First-principles data

With HSE06, we obtain for Mg2InSbO6 in R3 (+2% uniaxial strain along [0001]) an optical absorption threshold at 10 per micron of 5.114 eV, a 589 nm reflectivity of 8.481 %, a 589 nm refractive index of 1.822, an absorption index k at 589 nm of 0.000, a 193 nm refractive index of 2.060 and an absorption index k at 193 nm of 0.340. With PBEsol, we obtain for ZnCu2Al2Te6 (zinc copper aluminum telluride) in P1, #1 a heat of formation of -0.22 eV/atom. Calculations on CrPd5Te (chromium palladium telluride) in P4/mmm, #123 with HSEsol yield a computed bandgap of 0.00 eV. Calculations on Sr4Bi3SbO14 in C2/m, #12 (on the lattice of Ca4Bi3SbO14) with r2SCAN yield a mean distance to the closest neighbouring atom of 2.090 angstrom and an average distance from the Sr site to the atoms in its nearest-neighbour shell of 2.571 angstrom. With HSE06, we obtain for Al7NP6 in R3m, #160 (on the lattice of Ga7NP6) a computed bandgap of 1.56 eV. With r2SCAN, we obtain for the Cr-Rh compound CrRh2 in Pnma, #62 (remark: without LO-TO splitting) a highest Γ-point phonon frequency of 276 cm⁻¹. Calculations on La5Ag4Al in P4/mmm with HSE06 (remark: doubtful: it includes the strain energy of another functional's geometry) yield a heat of formation of -0.32 eV/atom. With PET-OMat-S (machine-learned potential), we obtain for Sc5Ag4Si (scandium silver silicide) in P4/mmm, #123 a heat of formation of -0.34 eV/atom. Calculations on rock-salt HfN in Fm-3m with vdW-DF yield a volume of 12.1 Å³ per atom. As measured, it has a volume of 11.53 Å³/atom (diffraction). With BEEF-vdW, we obtain for the Ta-Ni-Cd compound TaNi6Cd in P4/mmm, #123 a volume of 12.9 Å³ per atom. With PET-OMat-S (machine-learned potential), we obtain for Mn2Pd8Ga in C2/m (remark: not the ground state) a lowest zone-center optical phonon frequency (negative if imaginary) of 64.81 cm⁻¹. With PET-OMat-S (machine-learned potential), we obtain for the Mn-Au-Cu compound MnAu8Cu2 in C2/m, #12 a Hill shear modulus of 26.83 GPa, a Hill-averaged Young's modulus of 75.35 GPa, a Poisson's ratio (Voigt–Reuss–Hill average) of 0.405, a longitudinal sound velocity vl (polycrystalline) of 3.237 km/s, a transverse acoustic velocity vT in polycrystalline form of 1.296 km/s and a Debye temperature from elastic constants of 171.3 K.